r²SCAN predicts that the (103) surface of AcPd2As2 (I4/mmm) has an E$_{vac}$ − E$_F$ of 3.92 eV.

GGA-PBEsol predicts that Ba$_{10}$Cu$_5$La$_4$N$_{10}$O$_{10}$Sr$_6$ (Immm) has a ρ$_{calc}$ of 5.97 g/cm^3, a decomposition energy (negative if stable) of 44 meV atom⁻¹ and a DOS at the Fermi level of 0.23 per eV per atom.

r²SCAN+rVV10 gives AsHgIO$_3$(0001) (R$\bar{3}$) a γ$_{surf}$ of 0.10 J/m^2.

r²SCAN gives CoNi$_{12}$ReZn$_2$ (P4/mmm) a ρ$_{calc}$ of 10.21 g/cm^3, a decomposition energy (negative if stable) of 20 meV atom⁻¹, an atomisation energy per atom of 4.50 eV/atom and a DOS at the Fermi level of 0.59 per eV per atom.

r²SCAN gives Pd₃Be₂I (I4/mmm) an E$_f$ of -0.49 eV/atom.

r²SCAN predicts that AlCaLaO$_6$Si(100) (F$\bar{4}$3m) (remark: may be polar) has a γ$_{surf}$ of 1.71 J/m^2.

HSE gives 8H-SiC (P63mc) a calculated band gap of 2.66 eV. Measurements on SiC (P63mc) find a band gap of 2.86 eV (8H, indirect, exciton gap).

r²SCAN+rVV10 gives O$_3$RbSb (R$\bar{3}$) a ρ$_{calc}$ of 5.19 g/cm^3, a decomposition energy (negative if stable) of -47 meV atom⁻¹ and an atomisation energy per atom of 4.23 eV/atom.

r²SCAN predicts that B$_9$CsHf$_3$ (P6/mmm) has an E$_f$ of -0.54 eV/atom.

a hybrid's calculation of manganese's light (HSE06 ΔSCF on r²SCAN+U's structure, scaled to measurement) gives Mg3(SO4)2(SeO4) (Cmcm) a photon energy of Mn(II) emission of 1.77 eV.

r²SCAN+rVV10 predicts that the neutral V$_{Pb}$ defect in BiNaPb$_2$S$_2$Se$_2$ (R$\bar{3}$m) (under lead-rich conditions) has an energy of formation of 2.76 eV.

r²SCAN+rVV10 predicts that Ag2BeSiTe4 (I-4) has an incompressibility of 53 GPa.